TaHfN$_2$ (P4/mmm); PET-OMat-S (machine-learned potential); formation energy -1.36 eV/atom
CaSn (Cmcm), -1% uniaxial strain along [001]; WC; density of states within about 0.2 eV of the Fermi level 0.471 states/eV per atom; energy relative to the unstrained cell 0.534 meV/atom; uniaxial stress, positive in tension -0.716 GPa
cadmoselite (CdSe), +1% uniaxial strain along [0001]; PBE; computed smallest direct gap 0.504 eV; vs experimental value: unstrained CdSe (P63mc): band gap 1.7 eV (300 K)
Zr$_3$Cu (Pm-3m); r2SCAN; density of states within about 0.2 eV of the Fermi level 1.225 states/eV per atom; mean Fermi velocity 2.800 10⁵ m/s
GeSiO$_4$ (Cmmm), +3% shear strain between [001] and [010]; r2SCAN; energy relative to the unstrained cell 4.132 meV/atom; shear stress 5.177 GPa
Hg$_3$STe$_2$ (P3m1), +0.75% uniaxial strain along [0001]; Stillinger-Weber (force field) (remark: without LO-TO splitting); highest zone-center phonon frequency 320 cm-1
KInSTe (Pmm2); r2SCAN; volume 36.9 Å³/atom
Sn$_5$S$_2$Se$_3$ (C2/m), on the lattice of Pb5S2Se3; PBEsol; mean distance to the nearest neighbour 2.968 Å; mean distance from the Sn site to its 6 nearest neighbours 3.008 Å
LiIO$_3$ (P6$_3$), +1% uniaxial strain along [0001]; PBEsol (remark: without LO-TO splitting); highest zone-center phonon frequency 778 cm-1; vs experimental value: unstrained LiIO3 (P63): highest zone-centre phonon 848 cm⁻¹ (single crystal, E1 polar mode, Raman)
LaFeAl2O6 (R32); MACE-MPA-0 (machine-learned potential) (remark: not the ground state); lowest optical phonon at the zone centre (negative if imaginary) -207.6 cm⁻¹
Zr$_3$Ta$_3$C$_4$ (P3m1); PBE (remark: doubtful: it includes the strain energy of another functional's geometry); formation energy -0.55 eV/atom
Nb$_6$PtPd (P4/mmm); PBE; density of states within about 0.2 eV of the Fermi level 1.048 states/eV per atom
SrPbHf$_2$O$_6$ (Fm-3m); SevenNet-l3i5 (machine-learned potential) (remark: without LO-TO splitting); highest zone-center phonon frequency 821 cm-1
SnGe$_3$Te$_4$ (C2/m), -3.6% uniaxial strain along [100]; MACE-MPA-0 (machine-learned potential); energy relative to the unstrained cell 4.651 meV/atom; uniaxial stress, positive in tension -1.413 GPa
BaSrGa$_8$ (C2/m), -1% uniaxial strain along [100]; SCAN; density of states within about 0.2 eV of the Fermi level 0.247 states/eV per atom
BaSrSb4O12 (P2/m); MACE-MPA-0+D3(BJ) (machine-learned potential); volume 15.3 Å³/atom
alpha-Ti, +3% uniaxial strain along [11-20]; PBE; density of states within about 0.2 eV of the Fermi level 1.103 states/eV per atom; mean Fermi velocity 2.723 10⁵ m/s
GeSi$_2$ (Imm2), at 1 GPa; r2SCAN; lowest optical phonon at the zone centre (negative if imaginary) 107.9 cm⁻¹
TiMo$_2$ (Fmmm), +1% biaxial strain in the (010) plane; EAM (force field); volume 16.4 Å³/atom
SC16 GaAs (Pa-3), -1.5% biaxial strain in the (111) plane; MACE-MPA-0+D3(BJ) (machine-learned potential); volume 20.8 Å³/atom; vs experimental value: unstrained GaAs (F-43m): volume 22.59 Å³/atom (diffraction)
CdHfO$_3$ (R32); PBEsol; computed band gap 2.16 eV
HfSn3Se6S2, sheet; LDA; electron affinity 6.05 eV
Hf5CoBi3 (P63/mcm); PBE; formation energy -0.17 eV/atom
Li$_2$GaAlO$_4$ (C222$_1$), +1% biaxial strain in the (001) plane; PBE; longest distance from Li to its first shell of neighbours 2.077 Å; strain normal to the (001) plane -0.775 %
HgIn$_2$Te$_4$ (Ama2); r2SCAN; density 6.132 g/cm³; mean distance to the nearest neighbour 2.803 Å; lattice constant a 9.014 Å; lattice constant b 8.974 Å; lattice constant c 12.60 Å; vs experimental value: HgIn2Te4 (defect chalcopyrite (uncertain), I-4): density 6.3 g/cm³
Zn$_3$As$_2$O$_8$ (C2/c); PBE; mean electron effective mass 0.36 m_e
WSi3O8 (C2), -2% uniaxial strain along [001]; PBEsol; energy relative to the unstrained cell 1.698 meV/atom; uniaxial stress, positive in tension -1.312 GPa
ZnHfSb$_2$ (R3m); PET-OMAD-S (machine-learned potential); volume 30.6 Å³/atom
MoWTe4, sheet, +1.5% biaxial strain in its plane; HSE06@PBE; computed smallest direct gap 1.586 eV
SrMgTe$_2$ (P4/mmm); r2SCAN+rVV10; formation energy -1.37 eV/atom
SnGeTe2 (C2/m), C2/m order; r2SCAN; formation energy -0.11 eV/atom
Ga$_2$NBr (P-6m2); LDA (remark: doubtful: it includes the strain energy of another functional's geometry); formation energy -0.44 eV/atom